Calculated properties

PdSe2I (Pmma) by r2SCAN => average volume per atom 25.2 Å3/atom
Cu₂S₃O₁₂ (#148) by r2SCAN => average volume per atom 12.1 Å3/atom
Al₂MgSbSe₄ (#164) by r2SCAN+rVV10 => average volume per atom 25.5 Å3/atom
RbSbF₆ (#225) by HSE06 => average volume per atom 26.3 Å3/atom
CrK₂O₃ (#63) by r2SCAN => average volume per atom 17.9 Å3/atom
MnFe2O4 (I212121) by r2SCAN+U => average volume per atom 11.1 Å3/atom [experiment: MnFe2O4 (Fd-3m): volume = 10.96 Å³/atom (diffraction)]
CsFeWO5 (C2221) by PBE => average volume per atom 24.2 Å3/atom
Be₂NiSc (#63) by PBE => average volume per atom 12.7 Å3/atom
Ti2PdCu (Pmmn) by PBE => average volume per atom 15.0 Å3/atom
Be₂Os₂LaC (#123) by r2SCAN => average volume per atom 14.7 Å3/atom
quaternary Heusler CrFeCoGa (F-43m) by r2SCAN => average volume per atom 12.0 Å3/atom
SnSc₃N (#221) by r2SCAN => average volume per atom 17.6 Å3/atom